Mg2Zn2SiGeO8 (space group Cm), at 16 GPa by DFT-PBEsol -> calculated smallest direct gap 2.276 eV
LiNbCoAl (space group F-43m), uniaxial strain ε = -2.4% along [110] by DFT-r2SCAN -> calculated smallest direct gap 1.017 eV
CHN (space group I4mm), at 4 GPa by optB88-vdW -> calculated smallest direct gap 5.682 eV
SiSn (space group P-3m1), uniaxial strain ε = +2% along [11-20] by evGW@r2SCAN (remark: doubtful) -> calculated smallest direct gap 0.626 eV
K3Cd2F7 (space group I4/mmm), with the lattice vectors of K3Zn2F7 by DD-RSH-CAM -> calculated smallest direct gap 11.01 eV, median energy of the optical transitions 22.36 eV
triclinic tetrathiafulvalene (C6H4S4), at 1 GPa by HSE12 -> calculated smallest direct gap 2.864 eV, hole mass (harmonic mean over directions) 1.964 m_e
1T-HfS2 (space group P-3m1), -2% uniaxial strain along [0001] by DFT-r2SCAN -> calculated smallest direct gap 2.000 eV
α-BaCu2Se2, +2.4% (001) biaxial strain, out-of-plane dimension fixed by DFT-HSE06 -> calculated smallest direct gap 1.633 eV [experiment: unstrained BaCu2Se2 (Pnma): band gap = 1.63 eV (diffuse reflectance)]